{"formula": "Mg1 P2 S6 Sn1", "sg": "C2, monoclinic", "xc": "rev-vdW-DF2", "electron effective mass m* [mₑ]": 0.88}
{"formula": "CoCu", "sg": "P-6m2", "case": "(11-20) surface, 5.0 Å film", "xc": "PBE", "density of states N(E) averaged over approximately EF ± 0.2 eV [states/eV per atom]": 1.076, "degree of spin polarisation around EF [%]": -68.80, "largest single-site spin moment (m_max) [μ_B]": 1.871}
{"formula": "ordered Si₀.₅Ge₀.₅", "sg": "P6₃mc, hexagonal", "case": "Bi_Ge defect (site 1 of 2), 1/16 substitution", "xc": "PBEsol", "calculated HOMO-LUMO gap [eV]": 0.000}
{"formula": "ZnSnSb2", "sg": "I-42d", "xc": "r²SCAN", "remark": "doubtful: it includes the strain energy of another functional's geometry", "E_f [eV per atom]": -0.11}
{"formula": "wurtzite ZnTe", "sg": "P63mc", "case": "Bi substituting for Te, 1 in 18", "xc": "SevenNet-l3i5 (machine-learned potential)", "substitution energy [eV]": 1.46}
{"formula": "Ru2 Si1 Zn1", "sg": "P4/mmm, tetragonal", "xc": "PET-OMAD-S (machine-learned potential)", "polycrystalline shear modulus in the Voigt-Reuss-Hill approximation [GPa]": 95.43, "E_VRH [GPa]": 248.9, "elastic stiffness coefficient c11 [GPa]": 328.6, "elastic stiffness coefficient c12 [GPa]": 179.6, "elastic stiffness coefficient c13 [GPa]": 153.1, "elastic stiffness coefficient c33 [GPa]": 285.6}
{"formula": "S2 Se4 Sn2 V1", "sg": "C2/m, monoclinic", "case": "sheet, 1L nanosheet", "xc": "MS2", "net spin moment [μ_B/atom]": 0.12}
{"formula": "K1 O1", "sg": "P-62m, hexagonal", "case": "N_O defect (site 1 of 2), 1/18 substitution", "xc": "revPBE", "total spin magnetic moment of the cell [μ_B]": 1, "largest single-site spin moment (m_max) [μ_B]": 0.606}
{"formula": "ordered MoS₁.₅Se₀.₅", "sg": "Pm, monoclinic", "case": "sheet, thickness of 2 layers", "xc": "r2SCAN+D3(BJ)", "remark": "doubtful", "VBM depth below vacuum [eV]": 5.14}
{"formula": "Au3 Li1", "sg": "Fmmm, orthorhombic", "xc": "PBE", "atomic volume [Å³/atom]": 17.0, "measured": "Au3 Li1 (Pm-3m): volume = 15.68 Å³/atom (diffraction)"}
{"formula": "In1 Sb1 Se1 Te2", "sg": "R3m, rhombohedral", "case": "sheet, thickness of 2 layers", "xc": "PBEsol+D3(BJ)", "remark": "doubtful", "workfunction [eV]": 5.43}
{"formula": "Co6 Mn1 Pt1", "sg": "P4/mmm, tetragonal", "case": "Zn_Co defect (next to 8 Co and 4 Mn), Zn doping level: 16.7%", "xc": "PBEsol", "remark": "doubtful", "a-axis length [angstrom]": 3.610, "cell length c [angstrom]": 7.074, "average distance from the impurity site to the 12 nearest atoms [angstrom]": 2.535, "relative change in volume per atom [%]": 5.423}
{"formula": "Fe1 Ru2 Sn1", "sg": "Fm-3m, cubic", "case": "(110) facet, 4.3 Å thick", "xc": "r²SCAN", "net spin moment [μ_B/atom]": 1.20}
{"formula": "zinc-blende AlP", "sg": "F-43m, cubic", "xc": "PBEsol", "a-axis length [angstrom]": 5.467, "mass density [g/cm³]": 2.355, "mean NN distance [angstrom]": 2.367, "Al–neighbour distance averaged over the 4 closest atoms [angstrom]": 2.367, "measured": "a = 5.451 Å (cubic), density = 2.42 g/cm³ (zincblende, 298 K)"}
{"formula": "ordered Ta₀.₅Nb₀.₅C", "sg": "P4/mmm, tetragonal", "xc": "r2SCAN+rVV10", "density of states N(E) averaged over approximately EF ± 0.2 eV [states/eV per atom]": 0.313, "mean Fermi velocity ⟨vF⟩ [10⁵ m/s]": 9.084}
{"formula": "ordered W₀.₅Mo₀.₅S₂", "sg": "P-6m2, hexagonal", "xc": "PBE0@PBE", "calculated energy gap [eV]": 1.94, "measured": "W0.5Mo0.5S2 (alloy, P63/mmc): band gap = 1.4 eV (photoluminescence at ambient conditions)"}
{"formula": "Cl4 K2 Pt1", "sg": "P4/mmm, tetragonal", "case": "neutral V_K defect, 28 atoms/cell", "xc": "PBEsol", "total spin magnetic moment of the cell [μ_B]": 1, "largest single-site spin moment (m_max) [μ_B]": 0.122}
{"formula": "Nb1 Pt1 S1 Se3", "sg": "P3m1, trigonal", "xc": "LDA", "density of states N(E) averaged over approximately EF ± 0.4 eV [states/eV per atom]": 0.426}
{"formula": "In4 S2 Se1 Te1", "sg": "Cm, monoclinic", "xc": "SevenNet-l3i5+D3(BJ) (machine-learned potential)", "E_f [eV per atom]": -0.49}
{"formula": "GeBi2Te4", "sg": "R-3m", "case": "sheet, 2 layers", "xc": "PBE", "calculated energy gap [eV]": 0.63, "measured": "bulk GeBi2Te4 (R-3m): band gap = 0.18 eV"}
{"formula": "Cd6 S3 Se2 Te1", "sg": "Cm, monoclinic", "xc": "HSE03", "calculated largest energy gap near the Fermi level [eV]": 1.210, "calculated HOMO-LUMO gap [eV]": 1.210}
{"formula": "C1 N2 Ti2 Zr1", "sg": "I4mm, tetragonal", "case": "(110) facet, 8.7 Å thick", "xc": "vdW-DF-cx", "remark": "doubtful: it includes the strain energy of another functional's geometry", "surface energy γ [J m-2]": 1.73}
{"formula": "ordered Sn₀.₂₅Si₀.₇₅", "sg": "R3m, rhombohedral", "case": "(11-20) facet, film thickness: 6.1 Å, termination: H", "xc": "r²SCAN", "VBM depth below vacuum [eV]": 4.99}
{"formula": "As2 Ga3 P1", "sg": "Imm2, orthorhombic", "case": "(100) facet, 3.9 Å thick", "xc": "revPBE+D3(BJ)", "remark": "doubtful: it includes the strain energy of another functional's geometry", "surface energy γ [J m-2]": 0.85}